Computed values

Calculations on W3FeV4 [Im-3m] with PET-OMat-S (machine-learned potential) yield a volume per atom of 14 Å3/atom. With HSE06, we obtain for AgAlS2 (silver aluminium sulfide) [P3m1] (-1.6% (11-20) biaxial strain) a volume per atom of 18 Å3/atom. Experimentally, unstrained AgAlS2 (P3m1) has a volume of 18.14 Å³/atom (diffraction). With PBEsol, we obtain for AlNaS2 [P-3m1] a volume per atom of 18 Å3/atom. Calculations on ZrHfLa2O7 [Cm] with PBEsol yield a volume per atom of 18 Å3/atom. Calculations on YPdP [P63/mmc] (+3% biaxial strain in the (0001) plane) with PBEsol yield a volume per atom of 19 Å3/atom. Calculations on Ta2O5 (tantala) [Pmmn] (at 20 GPa) with PBEsol yield a volume per atom of 13 Å3/atom. In the lab, Ta2O5 (Pmmm) at ambient pressure shows a volume of 12.73 Å³/atom (diffraction). Calculations on TiSi3C4 [P-4m2] with HSE06 yield a volume per atom of 11 Å3/atom. With PET-MAD-S 1.6 (machine-learned potential), we obtain for AlNbZrC [P-6m2] a volume per atom of 16 Å3/atom. With r²SCAN, we obtain for SnHgCu2Se3Te [Cm] (-0.5% (010) biaxial strain) a volume per atom of 26 Å3/atom. With PET-MAD-S 1.6 (machine-learned potential), we obtain for Li2BF5 [I41/amd] a volume per atom of 10 Å3/atom. With r2SCAN+SOC, we obtain for Zr2Ge [I4/mcm] a volume per atom of 20 Å3/atom. Calculations on Y2O2Te [I4/mmm] (at 5 GPa) with HSE06 yield a volume per atom of 18 Å3/atom. Calculations on NiCoLaAs2 [I-4m2] (uniaxial [001] strain of -2%) with MACE-MPA-0 (machine-learned potential) yield a volume per atom of 17 Å3/atom. With PET-OMAD-S (machine-learned potential), we obtain for HfCdAg2Se2Te2 [Fmm2] a volume per atom of 30 Å3/atom. Calculations on Sn2ZnMgAs4 [I-4] (-1% (100) biaxial strain) with PET-OMat-S (machine-learned potential) yield a volume per atom of 27 Å3/atom. With GAM, we obtain for Al5In2Sb7 [R3m] a volume per atom of 33 Å3/atom. Calculations on ZnMgTe2 [P-4m2] with HISS yield a volume per atom of 31 Å3/atom. With PET-OMat-S (machine-learned potential), we obtain for Pt2Zr3Hf [P4mm] a volume per atom of 20 Å3/atom. With WC, we obtain for CaF2 (calcium fluoride) [Fm-3m] a volume per atom of 13 Å3/atom. Experiment gives it a volume of 13.59 Å³/atom (diffraction). With r²SCAN, we obtain for Hf4AsC2S [P-6m2] a volume per atom of 15 Å3/atom. Calculations on Cu3Au-type Pt3Ti with r²SCAN yield a volume per atom of 15 Å3/atom. Measurements on Pt3Ti (Pm-3m) find a volume of 14.80 Å³/atom (diffraction). With MACE-MPA-0 (machine-learned potential), we obtain for CdY2Ag [P4/mmm] a volume per atom of 25 Å3/atom. Calculations on Rh (rhodium metal) [P63/mmc] (+2% (0001) biaxial strain) with r²SCAN yield a volume per atom of 14 Å3/atom. Measurements on unstrained Rh (Fm-3m) find a volume of 13.75 Å³/atom (diffraction). With PBEsol, we obtain for double perovskite barium indium tantalate a volume per atom of 14 Å3/atom.